Calculated properties

indium gallium nitride (In₃Ga₅N₈) (space group Cm, No. 8); hybrid DFT (HSE06); calculated largest spacing between adjacent energy levels near the Fermi level 1.942 eV; calculated energy separation between the highest filled and lowest empty states 1.942 eV
YSiO (space group R-3m); HISS; calculated energy gap 1.34 eV
MnFe₅Ni₄ intermetallic (space group P4mm, No. 99); SevenNet-l3i5 (machine-learned potential); ΔH_f -0.04 eV/atom
Sr₃Ni₃Ga₄ intermetallic (space group R3m, No. 160), (112̄0) face, t_film = 15.4 Å; DFT (r2SCAN); DOS near E_F (about ±0.2 eV) 0.570 states/eV per atom
Hf2PtGa2 (space group C2/m); SG4 (remark: doubtful: it includes the strain energy of another functional's geometry); ΔH_f -0.76 eV/atom
hafnium titanium germanide (HfTi₂Ge₂) (space group P4/mbm, No. 127), neutral carbon at an interstitial site, supercell of 30 atoms; mBEEF; DOS near E_F (about ±0.4 eV) 0.624 states/eV per atom
Mg2CdZn4O7 (space group Cm), neutral Mg vacancy (site 1 of 2), 28-atom cell; DFT (r2SCAN); calculated energy separation between the highest filled and lowest empty states 0.000 eV
Li₄SeO₅ (space group C2/c, No. 15), sulfur incorporated on the selenium sublattice, site fraction 1/4; SCAN (remark: doubtful: it includes the strain energy of another functional's geometry); substitution energy E_sub -1.64 eV
Zn₇S₆Te (space group P1, No. 1), phosphorus incorporated on the sulfur sublattice (site 5 of 6), site fraction 1/12; hybrid DFT (HSE06) (remark: doubtful); substitution energy E_sub 2.47 eV
titanium zirconium molybdenum telluride (Ti₂ZrMoTe₈), nanosheet; mBEEF; work function φ 5.21 eV
La₂CoAg intermetallic (space group P2₁/m, No. 11), (010) face, t_film = 4.5 Å; r2SCAN+rVV10 (remark: doubtful); DOS near E_F (about ±0.2 eV) 0.612 states/eV per atom
Ta₁₀W intermetallic (space group C2/m, No. 12), (100) face, t_film = 5.8 Å; DFT (r2SCAN); surface energy σ 3.01 J/m²
manganese gold oxide (MnAuO₃) (space group P1̄, No. 2), hydrogen incorporated on the oxygen sublattice (next to 1 Au and 2 Mn), site fraction 1/18; hybrid DFT (HSE06) (remark: not the ground state); calculated largest spacing between adjacent energy levels near the Fermi level 1.772 eV; calculated energy separation between the highest filled and lowest empty states 1.772 eV; total spin moment per cell 25 μ_B; maximum atom-resolved spin moment 4.210 μ_B
Nb5W4Al (space group P4/mmm), (101) surface, 12.7 Å film; DFT (r2SCAN); DOS near E_F (about ±0.2 eV) 0.811 states/eV per atom
hafnium nickel zinc nitride (Hf₂NiZnN) (space group P4/nmm, No. 129); DFT (r2SCAN); lattice parameter a 3.417 Å; lattice parameter c 11.78 Å; ρ_calc 11.95 g/cm^3; average nearest-neighbor distance 2.289 Å; shortest interatomic contact 2.166 Å
Ba₄B₂N₄O (space group Cmce, No. 64), gallium incorporated on the boron sublattice, site fraction 1/8; DFT (PBEsol); substitution energy E_sub 3.62 eV
FePtPdNi intermetallic (space group I4̄m2, No. 119), neutral antisite iron on the nickel sublattice, pure-element reservoirs, 32-atom supercell; DFT (PBEsol); formation energy -0.01 eV
WPt₅ intermetallic (space group Cmmm, No. 65), (100) face, t_film = 7.8 Å; WC; DOS near E_F (about ±0.2 eV) 0.867 states/eV per atom
scandium ruthenium telluride (Sc₆RuTe₂) (space group P6̄2m, No. 189); PBEsol+DMFT; max. long-lived d moment (PM state) 0.042 μ_B; instantaneous d-shell moment (maximum over sites) 1.479 μ_B; quasi-particle mass in units of the bare band mass 1.012
ScHfAg₄ intermetallic (space group P4/mmm, No. 123), (101) face, t_film = 13.0 Å; r2SCAN+SOC; work function φ 4.36 eV
(010) SrCO₃ surface (space group P2₁/m, No. 11), t_film = 7.6 Å; hybrid DFT (HSE06); average nearest-neighbor distance 1.517 Å; slab thickness between the outermost nuclei 7.007 Å; shortest interatomic contact 1.266 Å
La₃Au₄Sn₂ intermetallic (space group C2/m, No. 12); DFT (PBEsol); B_0 85 GPa
Ba₃Au₈Sn₃ intermetallic (space group C2/m, No. 12), copper incorporated on the gold sublattice (8-fold site), Cu doping level: 12.5%; rMS-RPBEl; DOS near E_F (about ±0.4 eV) 0.411 states/eV per atom
(010) CdZnSSe surface (space group Pm, No. 6), t_film = 18.1 Å; DFT (r2SCAN); calculated energy gap 1.92 eV [experiment: Cd0.5Zn0.5S0.5Se0.5 (wurtzite, P63mc): band gap = 2.45 eV (film, 300 K, optical transmission)]